First-principles data

Compound; Symmetry; Case; lab value; Functional; Remark; Result
Li2HOI; Pnma; (001) face, 13.2 Å slab; -; HSE06; -; calculated minimum direct energy gap 4.772 eV
YLa5O9; Cm; nitrogen replacing oxygen (site 1 of 9), 1 out of 18; -; r²SCAN; -; "net μ_spin per cell 1 Bohr magnetons; highest spin magnetic moment among all atomic sites 0.680 Bohr magnetons"
MoTiC; P3m1; neutral carbon vacancy defect, vs. pure elements, 27 atoms/cell; -; GGA-PBEsol; -; formation energy E_f 2.33 eV
W2S3Te; Pmc21; sheet, 1 layer; -; r²SCAN+rVV10; doubtful; EA 3.34 eV
YSe; Immm; -; -; GGA-PBE; -; average DOS within approximately ±0.4 eV of the Fermi level 0.463 states/eV per atom
ZrHfCN; R3m; neutral zirconium-on-hafnium antisite, 28-atom supercell; -; GGA-PBE; -; average DOS within approximately ±0.4 eV of the Fermi level 0.250 states/eV per atom
β-Si3N4; -; neutral silicon self-interstitial, nitrogen-rich, 28 atoms/cell; -; SevenNet-0 (machine-learned potential); -; formation energy E_f 7.19 eV
GeSi9C2; P3m1; -; -; GGA-PBE; -; average DOS within approximately ±0.4 eV of the Fermi level 0.092 states/eV per atom
CoMnP; Pnma; -; saturation moment per atom 1.01 μB (powder, magnetization); WC; -; magnetic moment 1.00 Bohr magnetons per atom
SiGe; P63mc; (10-10) face, H-passivated thin film, t = 10.2 Å; -; HSE06@PBE; -; calculated minimum direct energy gap 1.398 eV
VAlZr6Hf4N12; C2; -; -; GGA-PBEsol; -; "ρ 9.312 g/cm³; mean nearest-neighbour distance 2.178 Å; cell length a 10.47 Å; cell length b 9.511 Å; c lattice constant 5.482 Å; angle between the a and c axes of the conventional cell 99.97 degrees"
Pb3Sn2SeSTe3; C2; -; -; LDA; -; calculated VBM–CBM gap 0.00 eV